## orthorhombic Si2Te in #63
r²SCAN+D4 results
remark: without scattering by electrons
κL along a at 300 K (BTE, r2SCAN): 26.61 W m⁻¹ K⁻¹
κL along b at 300 K (r2SCAN, phonon BTE): 1.15 W m⁻¹ K⁻¹
c-axis phonon thermal conductivity κph at T = 300 K (Boltzmann transport equation, r²SCAN meta-GGA): 19.06 W m⁻¹ K⁻¹
lattice contribution to the thermal conductivity at 300 K (directional average, single isotope per element, r2SCAN + BTE): 16.96 W m⁻¹ K⁻¹
r2SCAN Boltzmann-transport lattice thermal conductivity κl along the best-conducting direction at 300 K: 26.61 W m⁻¹ K⁻¹

## Cu3NbTe2Se2 in Cmm2
r²SCAN+rVV10 results
r2SCAN Boltzmann-transport lattice thermal conductivity κl along the best-conducting direction at 300 K: 5.52 W m⁻¹ K⁻¹

## orthorhombic La3BiO7 in #63
evGW0 from r²SCAN results
minimum vertical QP gap in eigenvalue-only self-consistent GW with fixed W (evGW0): 3.62 eV

## monoclinic AgMgGaSe3 in #9
r²SCAN+rVV10 results
crystallographic density Dx: 4.85 g/cm3
signed distance to the hull of all other phases (positive above): 26 meV per atom
cohesion energy: 3.48 eV per atom

## monoclinic CaGeN in #12
r2SCAN results
volume per atom: 17 Å³/atom

## orthorhombic Cd2SeS in #33, temperature: 300
Boltzmann equation in r²SCAN results
average lattice thermal conductivity at 300 K from the Boltzmann transport equation with r2SCAN: 6.77 W m⁻¹ K⁻¹
minimum over directions of the lattice thermal conductivity κl at 300 K from r2SCAN Boltzmann transport: 6.05 W m⁻¹ K⁻¹
highest-to-lowest directional ratio of lattice thermal conductivity κl at 300 K obtained by solving the BTE with r2SCAN force constants: 1.21
average phonon broadening relative to mode frequency at 300 K from the BTE with the r2SCAN functional: 2.23 %
proportion of κL due to wave-like phonon tunnelling at 300 K (Boltzmann equation, r2SCAN): 1.86 %

## hexagonal MnFeAl in #194, double counting: fixed, bands: r2scan, kelvin: 600
r²SCAN+DMFT at 600 K with a fixed double counting, paramagnetic, with an assumed rate for phonons results
paramagnetic-state electrical resistivity at 600 K from dynamical mean-field theory: 143 μΩ-cm
paramagnetic-state thermoelectric power at 600 K from dynamical mean-field theory: -10 μV/K

## tetragonal Sc4Pt3Al16 in #123, (101) surface plane
r2SCAN results
γ_surf: 1.5 J m⁻²

## hexagonal ZrMn6GaSn5 in #187
r2SCAN results
fraction of incident solar radiation absorbed by a flat surface: 42 %
T_vis (daylight, 200 nm thick film): 0.00 %
plasmonic FOM (−Re ε/Im ε) at 555 nm: 0.03
reflectance at 555 nm: 54 %

## rhombohedral Mg3Ga2S6 in #146
r2SCAN results
κL along a at 300 K (BTE, r2SCAN): 6.22 W m⁻¹ K⁻¹
κL along b at 300 K (r2SCAN, phonon BTE): 6.22 W m⁻¹ K⁻¹
c-axis phonon thermal conductivity κph at T = 300 K (Boltzmann transport equation, r²SCAN meta-GGA): 6.15 W m⁻¹ K⁻¹
thermal-conductivity-weighted median phonon mean free path at 300 K from r2SCAN BTE calculations: 85.1 nm
lattice contribution to the thermal conductivity at 300 K (directional average, single isotope per element, r2SCAN + BTE): 6.25 W m⁻¹ K⁻¹
proportion of heat-carrying phonon scattering due to four-phonon interactions in an r2SCAN BTE calculation at 300 K: 7.6 %

## tetragonal In4GeSb2Te in #121
r2SCAN results
net magnetization: 0.0 μB per atom

## hexagonal MgHfB4 in #191
r2SCAN results
resistivity ρ at 300 K: 7 μΩ-cm

## monoclinic LiTaSiO5 in #14
r2SCAN results
bulk modulus B0: 135 GPa

## La2Al3Sn in Pmm2
r2SCAN results
shear elastic modulus: 49 GPa
modulus of elasticity: 118 GPa

## monoclinic LaCdAl in #12
r2SCAN results
E_form: -0.5 eV per atom

## tetragonal CuGaSiSe4 in #82
DD-RSH-CAM with spin-orbit coupling results
calculated DD-RSH-CAM minimum direct gap minus fundamental gap: 0.00 eV

## Na2AgSb in Cmcm
AMSET without the carriers' screening of phonons (r²SCAN's bands fitted to HSE06's, with spin-orbit coupling) results
Fröhlich scattering fraction for electrons in the impurity-free crystal at 600 K: 95 %
thermoelectric power factor (PF) anisotropy ratio, best/worst axis, with electron doping optimised for the best axis (AMSET, T = 600 K): 2.9
AMSET power factor at 600 K and optimal electron doping along the most favourable axis: 29.9 μW/(cm K²)
electron conductivity σn at 600 K (10¹⁹ electrons/cm³, AMSET): 50 S/cm
AMSET carrier mobility at an n-type doping level of 10¹⁹ cm⁻³ and T = 600 K: 31 cm²/(V s)

## Mn2Co in Cmcm
r2SCAN results
maximum local magnetic moment: 3.42 μ_B
magnetic polarization J: 0.00 T
magnitude of the spin polarization at the Fermi level: 0.00 %

## GdMoO4Br in P-1
r2SCAN results
volume per atom: 18 Å³/atom

## LiBeSb in P63mc
HSE06 results
volume per atom: 17 Å³/atom
lab value: volume 16.78 Å³/atom (diffraction)

## CaB2C6 in Amm2
r²SCAN+rVV10 results
bulk modulus B0: 142 GPa

## orthorhombic SrCu2GeSe4 in #40
r2SCAN results
net magnetization: 0.0 μB per atom

## monoclinic GaSiO3 in #15
r2SCAN results
bulk modulus B0: 131 GPa

## rhombohedral Te4O9 in #148
r²SCAN+rVV10 results
volume per atom: 14 Å³/atom
lab value: volume 13.97 Å³/atom (diffraction)

## orthorhombic La3Rh4P4 in #71, (103) surface plane
r2SCAN results
work function: 2.9 eV

## rhombohedral AlSiP in #160
HSE06 results
calculated Eg^dir: 2.59 eV
crystallographic density Dx: 2.33 g/cm3
signed distance to the hull of all other phases (positive above): 59 meV per atom

## BeP2 in I41/amd
r²SCAN+rVV10 results
E_form: -0.3 eV per atom

## Ga4SnSb2Te in I-42m
HSE06 with spin-orbit coupling where it matters, over all directions results
conduction-band effective mass: 0.04 m_e

## monoclinic NiPdSi2 in #11
r²SCAN, intrinsic part, bands filled at 300 K results
SHC for spin along the spin-current direction (r2SCAN): 55 ħ/e S/cm
spin-Hall conductivity (SHC) at the r²SCAN level: 22 ħ/e S/cm

## triclinic sodium orthosilicate in #2
a calculation of effective masses (r²SCAN on HSE06's structure, without spin-orbit coupling) results
electron DOS mass: 0.48 m_e
hole density-of-states effective mass: 18.50 m_e
direction-averaged hole mass: 20.62 m_e
minimum energy separation to the next conduction band for states near the CBM: 1.79 eV
minimum directional electron effective mass: 0.47 m_e
m*e along the heaviest axis: 0.50 m_e

## rhombohedral scandium monobromide in #166
r²SCAN+D4 results
volume per atom: 26 Å³/atom

## wurtzite lanthanum nitride in #186
r²SCAN+rVV10 results
volume per atom: 22 Å³/atom
lab value: LaN (Fm-3m): volume 18.62 Å³/atom (diffraction)